At the G0W0 with the Bethe-Salpeter equation (from r2SCAN) level, Li3TaO4 (space group Pmn21) (remark: estimated for the indirect exciton, with the direct one at 6.87 eV) shows a calculated optical bandgap at the G0W0/BSE level of 6.64 eV. Experimentally, Li3TaO4 (alloy, Fm-3m) has a band gap of 4.65 eV.
According to G0W0 with the Bethe-Salpeter equation (from r2SCAN), KCdBr3 (space group R-3) has a calculated optical bandgap at the G0W0/BSE level of 4.65 eV, a lowest zero-momentum exciton energy EX (G0W0/BSE) of 4.72 eV and a calculated exciton binding energy Eb accounted for in the optical band gap of 0.78 eV.
At the G0W0 with the Bethe-Salpeter equation (from r2SCAN) level, barium nitride hydride (space group R-3m) (remark: estimated for the indirect exciton, with the direct one at 1.88 eV) shows a calculated optical bandgap at the G0W0/BSE level of 1.61 eV.
At the G0W0 with the Wannier-Mott model (from r2SCAN) level, cubic antiperovskite Mg3PN (remark: with the Wannier-Mott model standing in for that equation) shows a calculated optical bandgap at the G0W0/BSE level of 2.82 eV.
According to G0W0 with the Bethe-Salpeter equation (from r2SCAN), Li5TiP3 (space group Imm2) (remark: estimated for the indirect exciton, with the direct one at 2.27 eV) has a calculated optical bandgap at the G0W0/BSE level of 1.87 eV.
According to G0W0 with the Bethe-Salpeter equation (from r2SCAN), K2Ta3Cl9 (space group C2/m) has a calculated optical bandgap at the G0W0/BSE level of 1.53 eV, a lowest zero-momentum exciton energy EX (G0W0/BSE) of 1.59 eV and a calculated exciton binding energy Eb accounted for in the optical band gap of 1.26 eV.
At the G0W0 with the Bethe-Salpeter equation (from r2SCAN) level, Cs2NaInBr6 (space group Fm-3m) shows a calculated optical bandgap at the G0W0/BSE level of 3.81 eV, a lowest zero-momentum exciton energy EX (G0W0/BSE) of 3.81 eV and a calculated exciton binding energy Eb accounted for in the optical band gap of 0.68 eV.
According to G0W0 with the Bethe-Salpeter equation (from r2SCAN), Sr4Ti3O10 (space group I4/mmm) (remark: estimated for the indirect exciton, with the direct one at 3.80 eV) has a calculated optical bandgap at the G0W0/BSE level of 3.37 eV. Experiment gives Sr4Ti3O10 (I4/mmm) a band gap of 3.39 eV (film, 49.3 nm, in the basal plane, ellipsometry and reflectivity).
According to G0W0 with the Bethe-Salpeter equation (from r2SCAN), lithium metaborate (space group P4_12_12) (remark: estimated for the indirect exciton, with the direct one at 10.39 eV) has a calculated optical bandgap at the G0W0/BSE level of 10.21 eV. In the lab, LiBO2 (P21/c) shows an optical gap of 7.56 eV (vacuum-UV transmission cutoff).
According to G0W0 with the Bethe-Salpeter equation (from r2SCAN), Ba2SrCl6 (space group Immm) (remark: estimated for the indirect exciton, with the direct one at 7.40 eV) has a calculated optical bandgap at the G0W0/BSE level of 7.28 eV.
At the G0W0 with the Bethe-Salpeter equation (from r2SCAN) level, Cs3Sr2Cl7 (space group I4/mmm) (remark: estimated for the indirect exciton, with the direct one at 7.01 eV) shows a calculated optical bandgap at the G0W0/BSE level of 6.90 eV.
According to G0W0 with the Wannier-Mott model (from r2SCAN), Cs2GaAlH4 (space group Pmma) (remark: with the binding by the Wannier-Mott model) has a calculated optical bandgap at the G0W0/BSE level of 1.71 eV.